Simulation summary

compound  symmetry  case  experimental value  theory  result
inverse perovskite Sc3AlN  -  zinc at the aluminum position (Zn_Al), 1 in 7  -  PBEsol  unit-cell edge length a 4.373 Å; mean dopant–neighbour distance over the 12 closest atoms 3.081 Å; per-atom volume change ΔV/V_0 -0.171 %
Ga2AsI  Cm  -  -  rVV10  unit-cell edge length a 16.38 Å; lattice constant b 4.074 Å; c-axis lattice parameter 11.28 Å; density 4.771 g cm⁻³; mean distance to the closest neighbouring atom 2.606 Å; ∠(a, c) of the conventional cell 108.8 °
Cd3Hg3Se2Te4  P1  -  -  r²SCAN  unit-cell edge length a 4.550 Å; lattice constant b 7.872 Å; c-axis lattice parameter 12.00 Å
SnReS4  P-6m2  Cl substituting for S (next to 3 Re), 1 in 16  -  PBE+D3(BJ)  unit-cell edge length a 3.420 Å; c-axis lattice parameter 11.76 Å; mean dopant–neighbour distance over the 3 closest atoms 2.683 Å; per-atom volume change ΔV/V_0 1.145 %
half-Heusler LuAuSn  -  -  a = 6.565 Å (MgAgAs type)  PBE  unit-cell edge length a 6.660 Å; density 11.03 g cm⁻³; mean distance to the closest neighbouring atom 2.884 Å; shortest interatomic contact 2.884 Å
MoTe2  P21/m  -  a = 6.32, b = 3.469, c = 13.86 Å (1T' monoclinic, single crystal, 300 K, single-crystal X-ray diffraction, on the paper's own axes)  PBE+D3(BJ)  unit-cell edge length a 6.337 Å; lattice constant b 3.469 Å; c-axis lattice parameter 13.27 Å; ∠(a, c) of the conventional cell 94.06 °
Ni2GeSi  Pmn21  -  -  PBEsol  unit-cell edge length a 3.376 Å; lattice constant b 5.253 Å; c-axis lattice parameter 5.636 Å; density 7.246 g cm⁻³; mean distance to the closest neighbouring atom 2.296 Å; shortest interatomic contact 2.258 Å
NaBa3N  P63/mmc  -  a = 8.441, c = 6.982 Å (hexagonal antiperovskite)  r²SCAN  unit-cell edge length a 8.519 Å; c-axis lattice parameter 6.940 Å
Y2PCl3  P4/mmm  -  -  PBEsol  unit-cell edge length a 5.471 Å; c-axis lattice parameter 5.229 Å
Cs4Au7Sn2  R-3m  -  a = 6.844, c = 29.233 Å (structure determination)  PBEsol  unit-cell edge length a 6.852 Å; c-axis lattice parameter 29.32 Å
LaPt5  P6/mmm  barium at the lanthanum position (Ba_La), 1 in 6  -  PBEsol  unit-cell edge length a 5.395 Å; c-axis lattice parameter 4.362 Å; mean dopant–neighbour distance over the 18 closest atoms 3.378 Å; per-atom volume change ΔV/V_0 0.572 %
2H-WSSe  P63mc  niobium at the tungsten position (Nb_W), 1 in 8  -  PBE+D3(BJ)  unit-cell edge length a 3.241 Å; c-axis lattice parameter 12.30 Å; mean dopant–neighbour distance over the 6 closest atoms 2.499 Å; per-atom volume change ΔV/V_0 0.469 %
TiNbGe2Si2  C2  -  -  PBEsol  unit-cell edge length a 4.880 Å; lattice constant b 8.414 Å; c-axis lattice parameter 4.977 Å; ∠(a, c) of the conventional cell 119.2 °
PbHg2Zn3Se6  Cm  aluminum at the mercury position (Al_Hg) (4-fold site), 1 in 6  -  PBE  unit-cell edge length a 15.25 Å; lattice constant b 4.167 Å; c-axis lattice parameter 11.28 Å; mean dopant–neighbour distance over the 4 closest atoms 2.450 Å; per-atom volume change ΔV/V_0 -0.708 %
laitakarite (Bi4Se3)  R-3m  N substituting for Se (3-fold site), 1 in 12  -  PBE+D3(BJ)  unit-cell edge length a 4.192 Å; c-axis lattice parameter 40.05 Å; mean dopant–neighbour distance over the 3 closest atoms 2.291 Å; per-atom volume change ΔV/V_0 -2.449 %
InGa3O6  Cm  silicon at the gallium position (Si_Ga) (site 2 of 3), 8.33% Si  -  PBE  unit-cell edge length a 12.84 Å; lattice constant b 3.177 Å; c-axis lattice parameter 5.992 Å; mean dopant–neighbour distance over the 4 closest atoms 1.670 Å; per-atom volume change ΔV/V_0 0.397 %
InAlP2  Cm  -  -  PBEsol  unit-cell edge length a 14.85 Å; lattice constant b 4.000 Å; c-axis lattice parameter 6.921 Å; density 3.719 g cm⁻³; mean distance to the closest neighbouring atom 2.411 Å; ∠(a, c) of the conventional cell 117.7 °
Pb2ZrTaO6  P4/mmm  nitrogen at the oxygen position (N_O) (next to 2 Ta), 8.33% N  -  r²SCAN  unit-cell edge length a 5.774 Å; c-axis lattice parameter 4.205 Å; mean dopant–neighbour distance over the 2 closest atoms 1.921 Å; per-atom volume change ΔV/V_0 0.718 %
GeSi5N8  R-3m  C substituting for N (next to 4 Si), 1 in 16  -  PBEsol  unit-cell edge length a 5.529 Å; c-axis lattice parameter 13.75 Å; mean dopant–neighbour distance over the 4 closest atoms 1.931 Å; per-atom volume change ΔV/V_0 1.086 %
Bi4S3Se3  Pm  silicon at the bismuth position (Si_Bi) (site 7 of 8), 1 in 16  -  rVV10  unit-cell edge length a 11.28 Å; lattice constant b 4.155 Å; c-axis lattice parameter 11.99 Å; mean dopant–neighbour distance over the 7 closest atoms 2.866 Å; per-atom volume change ΔV/V_0 1.087 %
MnFe2Si  Fm-3m  -  a = 5.671 Å (L2_1)  LDA  unit-cell edge length a 5.469 Å; density 7.905 g cm⁻³; mean distance to the closest neighbouring atom 2.368 Å; shortest interatomic contact 2.368 Å
TiRuTe  F-43m  -  -  r²SCAN  unit-cell edge length a 6.106 Å
TaWSi4  Cmmm  -  -  PBEsol  unit-cell edge length a 4.574 Å; lattice constant b 7.978 Å; c-axis lattice parameter 4.575 Å
La2TaNbO8  P2  -  -  r²SCAN  unit-cell edge length a 5.310 Å; lattice constant b 5.711 Å; c-axis lattice parameter 5.487 Å
MgZnO2  P4/mmm  -  -  LDA  unit-cell edge length a 2.970 Å; c-axis lattice parameter 4.190 Å; density 5.469 g cm⁻³; mean distance to the closest neighbouring atom 2.095 Å; shortest interatomic contact 2.095 Å
NbWS2Se2  P-6m2  Sb substituting for Se, 1 in 8  -  PBE+D3(BJ)  unit-cell edge length a 3.288 Å; c-axis lattice parameter 12.26 Å; mean dopant–neighbour distance over the 3 closest atoms 2.811 Å; per-atom volume change ΔV/V_0 -0.240 %
InGaSSe  R3m  -  -  PBE+D3(BJ)  unit-cell edge length a 3.819 Å; c-axis lattice parameter 23.95 Å; density 4.867 g cm⁻³; mean distance to the closest neighbouring atom 2.507 Å; mean spacing of neighbouring layers 7.985 Å
Cd2GaTaP4  Pmm2  silicon at the phosphorus position (Si_P) (next to 2 Cd and 2 Ta), 1 in 16  -  PBEsol  unit-cell edge length a 3.895 Å; lattice constant b 7.970 Å; c-axis lattice parameter 5.853 Å; mean dopant–neighbour distance over the 4 closest atoms 2.615 Å; per-atom volume change ΔV/V_0 -1.014 %
TiGeSi  F222  -  -  r²SCAN  unit-cell edge length a 4.897 Å; lattice constant b 8.431 Å; c-axis lattice parameter 8.653 Å
HfZrCN  R3m  Mo substituting for Hf, 1 in 7  -  PBE  unit-cell edge length a 3.260 Å; c-axis lattice parameter 16.00 Å; mean dopant–neighbour distance over the 6 closest atoms 2.300 Å; per-atom volume change ΔV/V_0 -1.059 %
MgZn2SeTe2  Cm  chlorine at the selenium position (Cl_Se) (next to 1 Mg and 3 Zn), 25% Cl  -  r²SCAN  unit-cell edge length a 16.23 Å; lattice constant b 4.359 Å; c-axis lattice parameter 10.19 Å
BaCaNb2O6  P4mm  sodium at the calcium position (Na_Ca), 1 in 4  -  PBE  unit-cell edge length a 5.763 Å; c-axis lattice parameter 4.081 Å; mean dopant–neighbour distance over the 4 closest atoms 2.688 Å; per-atom volume change ΔV/V_0 -0.721 %